We ran DFT (PBE) on CdSnTe2 in R-3m, No. 166 and found that its density of states within about 0.2 eV of the Fermi level is 0.218 states/eV per atom and its mean Fermi velocity is 5.675 10⁵ m/s. When As2Mg4O9 in P-3c1, No. 165 (P-3c1 order with 50% unlike pairs) is calculated with MACE-MPA-0 (machine-learned potential), the volume is 10 Å³/atom. When CuIn2O4 in Fd-3m, No. 227 is calculated with DFT-LDA, the density of states within about 0.4 eV of the Fermi level is 0.577 states/eV per atom, the spin polarisation near the Fermi level is -57.14 % and the largest spin moment on one atom is 0.594 μB. When 2H-CuAlO2 in P63/mmc (-1.2% biaxial strain in the (0001) plane) is calculated with PBEsol+D3(BJ), the static permittivity is 10. Measurements on unstrained CuAlO2 (R-3m) find a static permittivity of 9.3 (single crystal, in the basal plane, infrared reflectance and fringe fit). When L10 PdPt in P4/mmm is calculated with DFT (PBE), the density of states within about 0.2 eV of the Fermi level is 1.759 states/eV per atom and the mean Fermi velocity is 3.451 10⁵ m/s. We ran rev-vdW-DF2 on 2H-MoTe2 in P63/mmc (-2% biaxial strain in the (0001) plane) and found that its lattice constant a is 3.463 Å, its lattice constant c is 14.21 Å, its density is 7.898 g/cm³, its mean distance to the nearest neighbour is 2.719 Å, its shortest distance from Mo to its first shell of neighbours is 2.719 Å and its longest distance from Mo to its first shell of neighbours is 2.719 Å. Experiment gives unstrained MoTe2 (2H, P63/mmc) a = 3.519, c = 13.964 Å (slightly Te-deficient, MoTe2-x with x 0.01 to 0.1). Experiment gives unstrained MoTe2 (hexagonal, P63/mmc) a density of 7.7 g/cm³ (298 K). We ran MACE-MPA-0 (machine-learned potential) on Co5Fe7Ni2 in P2/m, No. 10 (+2% uniaxial strain along [001], other dimensions held) and found that its energy relative to the unstrained cell is 3.958 meV/atom and its uniaxial stress, positive in tension is 5.307 GPa. When SnSi4C5 in P3m1 (-1.2% biaxial strain in the (0001) plane) is calculated with DFT (PBE), the lattice constant a is 3.159 Å, the lattice constant c is 13.19 Å, the density is 4.241 g/cm³, the mean distance to the nearest neighbour is 1.907 Å, the shortest distance from Sn to its first shell of neighbours is 2.056 Å and the longest distance from Sn to its first shell of neighbours is 2.206 Å. We ran PBEsol+SOC on a nanosheet of S4SnW and found that its work function is 5.6 eV. When Ag2GaO8V3 in C2/m, No. 12 is calculated with PBE+U, the energy of formation is -1.9 eV/atom. We ran RPBE on AgZn2Sn in F-43m (remark: doubtful: the k-mesh, or the interpolation on it, may be too coarse) and found that its density of states within about 0.2 eV of the Fermi level is 0.478 states/eV per atom. We ran TPSS on AgAu3O2 in R-3m, No. 166 (-1.5% biaxial strain in the (0001) plane) and found that its volume is 18 Å³/atom. When Ba4Bi2NP in Amm2, No. 38 is calculated with r2SCAN meta-GGA, the density is 5.859 g/cm³, the mean distance to the nearest neighbour is 3.005 Å, the lattice constant a is 5.903 Å, the lattice constant b is 4.236 Å, the lattice constant c is 22.95 Å and the mean distance from the Ba site to its first shell of neighbours is 2.983 Å. When ordered NiGe0.25Si0.75 in R3, No. 146 is calculated with DFT (PBE), the density of states within about 0.2 eV of the Fermi level is 0.364 states/eV per atom. When Cu4S3Tl in P4/mmm, No. 123 is calculated with DFT (PBE), the density of states within about 0.2 eV of the Fermi level is 0.488 states/eV per atom. We ran MACE-MPA-0 (machine-learned potential) on Ba2CaHf3O9 in P4/mmm, No. 123 and found that its volume is 15 Å³/atom.